Computed values

r²SCAN predicts that the (103) surface of FeNiSi4 in I41/amd (no spin) has a work function Φ of 4.8 eV.
r²SCAN+rVV10 gives PdK$_2$Te in Cmcm, no. 63 a ρ$_{calc}$ of 4.26 g/cm^3, a ΔE vs. competing phases of 105 meV/atom and a cohesive energy of 3.00 eV/atom.
PBE0 gives Sr2SF2 in P-3m1 a net magnetic moment μ of 0.0 μ_B/atom.
linear response in r²SCAN gives Zr$_3$O$_4$ in P$\bar{4}$m2, no. 115 an electron-phonon coupling strength of 0.46.
r²SCAN predicts that Sn$_2$InLi in P4/mmm, no. 123 has a ΔH$_f$ of -0.1 eV/atom.
r²SCAN, with independent particles gives Hf$_3$C in Immm, no. 71 a thin-film extinction coefficient (k) at λ = 248 nm of 1.79 and a film refractive index at 248 nm of 2.16.
r²SCAN predicts that AgScV2Te4 in P2/m has a ΔH$_f$ of -0.8 eV/atom.
r²SCAN+rVV10 gives CuPrO$_2$ in R$\bar{3}$m, no. 166 a mean atomic volume of 18 Å³/atom. Experiment gives it a volume of 17.34 Å³/atom (diffraction).
GGA-PBEsol predicts that kappa-Ga$_2$O$_3$ has a ΔH$_f$ of -1.9 eV/atom. Measurements on Ga2O3 (monoclinic, C2/m) find a formation enthalpy of -1089.1 kJ/mol (298 K).
Boltzmann equation in r²SCAN+rVV10 predicts that Cs2Ag2Cu2TaVTe8 in P2 has a relative coherence contribution to the lattice thermal conductivity at room temperature (BTE, r2SCAN) of 11.00 %, a ratio of largest to smallest principal lattice thermal conductivity at room temperature from the phonon Boltzmann equation at the r²SCAN level of 2.83, a r2SCAN BTE phonon thermal conductivity κ$_{ph}$ in the direction of poorest heat conduction at room temperature of 0.32 W/(m K), an average phonon broadening relative to mode frequency at room temperature from the BTE with the r2SCAN functional of 2.60 % and a direction-averaged lattice thermal conductivity κ$_L$ at room temperature from dispersion-corrected r2SCAN of 0.67 W/(m K).
r²SCAN gives Ru$_3$O$_8$ in Pmma, no. 51 a net magnetic moment μ of 0.0 μ_B/atom.
r²SCAN gives Ga$_2$IrLi$_4$(0001) in R$\bar{3}$m, no. 166 a surface energy σ of 0.5 J/m^2.
r²SCAN predicts that Gd$_2$GeO$_5$(20$\bar{1}$) in P2$_1$/c, no. 14 (remark: perhaps lowered by a distortion) has a surface energy σ of 0.8 J/m^2.
r²SCAN predicts that Zn$_2$Ni in Cmmm, no. 65 has a theoretical band gap of 0.0 eV.
HSE gives Bi$_4$Au$_3$La$_3$ in I$\bar{4}$3d, no. 220 a theoretical E$_g$ (direct) of 0.79 eV, a ρ$_{calc}$ of 11.02 g/cm^3 and a ΔE vs. competing phases of -74 meV/atom.
r²SCAN gives IrOs$_3$B$_4$ in P$\bar{6}$m2, no. 187 a G of 194 GPa and an elastic modulus (E) of 493 GPa.
HSE06+MBD-FI gives GaSiTe in R-3m (scheme: MBD-FI, parts: layers) a HSE06+MBD-FI exfoliation energy of 14.0 meV/Å².
HSE gives Cs2ZnTe2 in Ibam a theoretical band gap of 2.9 eV.
r²SCAN gives Ba2Pd in P42/mnm a ρ$_{calc}$ of 4.69 g/cm^3, a ΔE vs. competing phases of -20 meV/atom, a cohesive energy of 3.18 eV/atom and a total density of states (TDOS) at E$_F$ of 0.33 per eV per atom.
G₀W₀@r²SCAN gives Na3BaCa3 in P-6m2 (start: r²SCAN) an inelastic lifetime τ of 2 eV electrons in the G0W0 approximation of 2.9 fs, an electron IMFP at 2 eV (G0W0) of 0.5 nm, a τ$_h$ at 2 eV (G₀W₀) of 1.4 fs, a hot-hole inelastic mean free path λ$_h$ at 2 eV from one-shot GW of 0.8 nm and an electron IMFP at 5 eV (G0W0) of 0.2 nm.
DD-RSH-CAM with spin-orbit coupling predicts that CdI in P-3m1 has a theoretical band gap of 3.1 eV.
r²SCAN predicts that TlPbTiTaS6 in P21/m has a theoretical band gap of 0.6 eV.
r²SCAN+rVV10 predicts that YLa$_3$Sb$_4$Te$_4$ in P4mm, no. 99 has a net magnetic moment μ of 0.0 μ_B/atom.
HSE06+D3 predicts that MoTe$_2$ in R3m, no. 160 has a ΔH$_f$ of -0.3 eV/atom. As measured, MoTe2 (P21/m) has a formation enthalpy of -84 kJ/mol (powder, 298.15 K, quoted from O'Hare and Hope).